Calculated properties

Task: estimate the PBE+D3(BJ)+U result for a neutral vacancy on the magnesium sublattice in cubic ZnMg3O4 (Pm-3m, No. 221) (32-atom host supercell) (remark: doubtful).
Answer: cell spin magnetic moment 2 μB

Task: estimate the GGA-PBEsol result for triclinic BeLiBO3(010) (P-1, No. 2) (thickness t = 7.9 Å).
Answer: specific surface energy 1.34 J m⁻²

Task: estimate the r²SCAN result for monoclinic PdPtGeSi(010) (P21/m, No. 11) (thickness t = 7.2 Å).
Answer: DOS near EF (about ±0.2 eV) 0.338 states/eV per atom

Q: What does r²SCAN give for a neutral In-on-Al antisite (site 1 of 2) in Al3In (I4/mmm) (36-atom cell)?
A: The DOS near EF (about ±0.4 eV) is 0.419 states/eV per atom.

Q: What does RPBE give for hexagonal Zn2RbCsBr6 (P-6m2, No. 187)?
A: The formation energy per atom is -1.53 eV per atom.

Q: What does GGA-PBEsol give for CsK3Se2S4 (Cm)?
A: The formation energy per atom is -0.84 eV per atom.

Q: What does GGA-PBE give for cubic Pt3V(111) (Pm-3m, No. 221) (thickness t = 4.5 Å)?
A: The mean nearest-neighbor separation is 2.549 Å, the z_max − z_min of the slab's atomic positions is 2.387 Å and the shortest nearest-neighbor distance is 2.549 Å.

Q: What does SCAN give for rhombohedral SbAs (R3m, No. 160) (remark: doubtful: the cell and its end members may not have kept one structure)?
A: The ΔE_mix vs. R-3m Sb and R-3m As is 6.532 meV per atom.

Q: What does GGA-PBE give for monoclinic MgSiO3(100) (C2/m, No. 12) (thickness t = 12.6 Å)?
A: The electron affinity (EA) is 3.24 eV.

Q: What does HSE give for rhombohedral PbSiAs2 (R3m, No. 160) (remark: doubtful: the gap is so narrow that the bands may be crossed or inverted)?
A: The computed minimum direct band gap is 0.693 eV.

Q: What does PBE+D3 give for a bromine atom occupying a selenium lattice site in a sheet of SnSe2 (12.5% Br doping) (remark: doubtful)?
A: The work function Φ is 5.22 eV.

Task: estimate the PBE+D3 result for ilmenite-type SnZnO3(0001) (thickness t = 14.0 Å).
Answer: computed minimum direct band gap 1.995 eV
Experiment gives bulk SnZnO3 (R-3) an optical gap of 3.7 eV (at an unstated temperature, by optical absorption).

Q: What does GGA-PBE give for rhombohedral VScC2(11-20) (R-3m, No. 166) (thickness t = 9.2 Å)?
A: The DOS near EF (about ±0.2 eV) is 0.276 states/eV per atom.

Task: estimate the r²SCAN result for the (10-10) surface of ZrN (P63/mmc) (11.0 Å film) (remark: doubtful).
Answer: DOS near EF (about ±0.2 eV) 0.334 states/eV per atom

Task: estimate the GGA-PBE result for a sheet of SnSiTe (P4/nmm) (2 layers).
Answer: work function Φ 5.03 eV

Q: What does GGA-PBE give for neutral indium on the phosphorus site in rhombohedral In2PAs (R3m, No. 160) (+3% biaxial strain in the (0001) plane (cubic {111}), 28-atom supercell)?
A: The mean outward displacement of first-shell atoms from the defect site is 0.232 Å and the largest host-atom relaxation distance is 0.454 Å.

Task: estimate the GLLB-SC result for a sheet of BN (Fmm2) (3 layers).
Answer: computed VBM–CBM gap 6.61 eV
Measurements on BN (hexagonal, P63/mmc) find a band gap of 5.9 eV (monolayer, 298 K, approximate value).

Task: estimate the HSE06@PBE result for an atomically thin sheet of rhombohedral Cd2AsPSe6 (R3, No. 146) (2L).
Answer: computed minimum direct band gap 1.845 eV

Task: estimate the rev-vdW-DF2 result for a lead atom occupying a platinum lattice site in rhombohedral Au4Pt (R-3m, No. 166) (1/7 substitution).
Answer: DOS near EF (about ±0.4 eV) 0.359 states/eV per atom

Q: What does GGA-PBE give for the (010) surface of GeSi2 (Imm2) (17.7 Å film, hydrogen-capped)?
A: The computed minimum direct band gap is 0.863 eV.

Q: What does GGA-PBE give for tetragonal TaCs2Cl6 (I4/mmm, No. 139)?
A: The V/N is 33.3 Å³/atom.
In the lab, TaCs2Cl6 (Fm-3m) shows a volume of 30.10 Å³/atom (200 K, diffraction).

Task: estimate the vdW-DF result for clinoenstatite-type MgGeO3(001) (thickness t = 7.7 Å).
Answer: computed VBM–CBM gap 1.62 eV
When bulk MgGeO3 (Pbca) is measured, the optical gap is 5.68 eV (polycrystal, 295 K, diffuse reflectance).

Task: estimate the PET-OMAD-S (machine-learned potential) result for tetragonal WSi2 (I4/mmm).
Answer: V/N 13.4 Å³/atom
In the lab, it shows a volume of 13.48 Å³/atom (diffraction).

Q: What does PBE+D3(BJ) give for an atomically thin sheet of rhombohedral In2Te3 (R-3m, No. 166) (2L)?
A: The work function Φ is 5.19 eV.